Calculated properties

Calculations on NaAsSe3 (P21) with DFT-HSE06 yield a computed E<sub>g</sub> (direct) of 1.48 eV and a computed band gap in the presence of spin-orbit coupling of 1.36 eV.
Calculations on SrU2S6 (P-31m) with DFT-HSE06 yield a computed E<sub>g</sub> (direct) of 2.44 eV.
With DFT-HSE06, we obtain for TlAsO<sub>2</sub> (Cc, No. 9) a computed E<sub>g</sub> (direct) of 3.52 eV, a computed band gap in the presence of spin-orbit coupling of 3.06 eV and a computed minimum direct band gap with spin-orbit coupling of 3.40 eV.
Calculations on Cu<sub>2</sub>NiO<sub>2</sub> (copper nickel oxide) (C2/c, No. 15) with DFT-r2SCAN yield a computed E<sub>g</sub> (direct) of 0.51 eV.
With DFT-HSE06, we obtain for RbK₂VF₅ (Immm, #71) a computed E<sub>g</sub> (direct) of 2.86 eV.
Calculations on Gd(SeO<sub>4</sub>)Cl (C2/m, No. 12) with DFT-HSE06 yield a computed E<sub>g</sub> (direct) of 4.62 eV.
In experiments on BaSF (C2/m), the band gap is 2.7 eV (optical reflectance). With GW (G0W0 from r2SCAN), we obtain for BaSF (C2/m) a computed E<sub>g</sub> (direct) of 4.85 eV, a QP weight at the VBM of 0.79, a quasi-particle pole strength at the conduction band bottom of 0.81, a computed band gap in the presence of spin-orbit coupling of 4.82 eV and a computed minimum direct band gap with spin-orbit coupling of 4.84 eV.
With DFT-HSE06, we obtain for C<sub>14</sub>H<sub>13</sub>NO (Pc, No. 7) a computed E<sub>g</sub> (direct) of 3.10 eV and a computed band gap in the presence of spin-orbit coupling of 3.10 eV.
Calculations on NaBa<sub>4</sub>Pu<sub>3</sub>O<sub>12</sub> (sodium barium plutonium oxide) (C2/m, No. 12) with DFT-HSE06 yield a computed E<sub>g</sub> (direct) of 2.74 eV.
With DFT-HSE06, we obtain for ZnP4O11 (P-1) a computed E<sub>g</sub> (direct) of 6.90 eV and a computed band gap in the presence of spin-orbit coupling of 6.89 eV.
Calculations on K<sub>3</sub>Mg<sub>2</sub>PaSe<sub>6</sub> (potassium magnesium protactinium selenide) (C2/m, No. 12) with DFT-HSE06 yield a computed E<sub>g</sub> (direct) of 2.91 eV, a computed band gap in the presence of spin-orbit coupling of 2.72 eV and a computed minimum direct band gap with spin-orbit coupling of 2.73 eV.
With DFT-HSE06, we obtain for Cs2KGa9 (I-4m2) a computed E<sub>g</sub> (direct) of 0.77 eV and a computed band gap in the presence of spin-orbit coupling of 0.56 eV.
With DFT-HSE06, we obtain for Tl<sub>3</sub>Cu<sub>2</sub>NiF<sub>9</sub> (thallium copper nickel fluoride) (P-3m1, No. 164) a computed E<sub>g</sub> (direct) of 2.44 eV.
With r2SCAN+rVV10, we obtain for K<sub>2</sub>Li<sub>2</sub>ThTe<sub>4</sub> (potassium lithium thorium telluride) (C2/m, No. 12) a computed E<sub>g</sub> (direct) of 1.77 eV and a computed band gap in the presence of spin-orbit coupling of 1.59 eV.
Experimentally, ZnGa2Te4 (I-4) has a band gap of 1.35 eV (defect chalcopyrite, 298 K, structure assignment uncertain). Calculations on defect chalcopyrite ZnGa<sub>2</sub>Te<sub>4</sub> with GW (G0W0 from r2SCAN) yield a computed E<sub>g</sub> (direct) of 2.22 eV, a QP weight at the VBM of 0.78, a quasi-particle pole strength at the conduction band bottom of 0.79, a computed band gap in the presence of spin-orbit coupling of 1.81 eV and a computed minimum direct band gap with spin-orbit coupling of 1.94 eV.
With DFT-HSE06, we obtain for KSr<sub>2</sub>AcTe<sub>4</sub> (potassium strontium actinium telluride) (P2/m, No. 10) a computed E<sub>g</sub> (direct) of 1.83 eV, a computed band gap in the presence of spin-orbit coupling of 1.56 eV and a computed minimum direct band gap with spin-orbit coupling of 1.56 eV.
With DFT-HSE06, we obtain for C14H12Br4 (P-1) a computed E<sub>g</sub> (direct) of 3.45 eV and a computed band gap in the presence of spin-orbit coupling of 3.15 eV.
With DFT-HSE06, we obtain for SrP (strontium phosphide) (P-62m, No. 189) a computed E<sub>g</sub> (direct) of 1.86 eV and a computed band gap in the presence of spin-orbit coupling of 1.12 eV.
With DFT-r2SCAN, we obtain for La<sub>3</sub>AsO<sub>3</sub> (C2/m, No. 12) a computed E<sub>g</sub> (direct) of 1.40 eV.
Calculations on KAgMgF<sub>4</sub> (potassium silver magnesium fluoride) (I4mm, No. 107) with DFT-HSE06 yield a computed E<sub>g</sub> (direct) of 5.21 eV and a computed band gap in the presence of spin-orbit coupling of 4.57 eV.
Calculations on Li<sub>3</sub>Y<sub>3</sub>MnS<sub>8</sub> (lithium yttrium manganese sulfide) (R-3m, No. 166) with DFT-r2SCAN yield a computed E<sub>g</sub> (direct) of 1.05 eV.
Calculations on C₄H₉O₃ReS (P2₁2₁2₁) with DFT-HSE06 yield a computed E<sub>g</sub> (direct) of 3.61 eV, a computed band gap in the presence of spin-orbit coupling of 3.46 eV and a computed minimum direct band gap with spin-orbit coupling of 3.54 eV.
With DFT-HSE06, we obtain for BaAgMgF<sub>7</sub> (barium silver magnesium fluoride) (P2<sub>1</sub>/c, No. 14) a computed E<sub>g</sub> (direct) of 2.90 eV.
With r2SCAN+rVV10, we obtain for EuCd2I6 (R-3m) a computed E<sub>g</sub> (direct) of 0.41 eV and a computed band gap in the presence of spin-orbit coupling of 0.21 eV.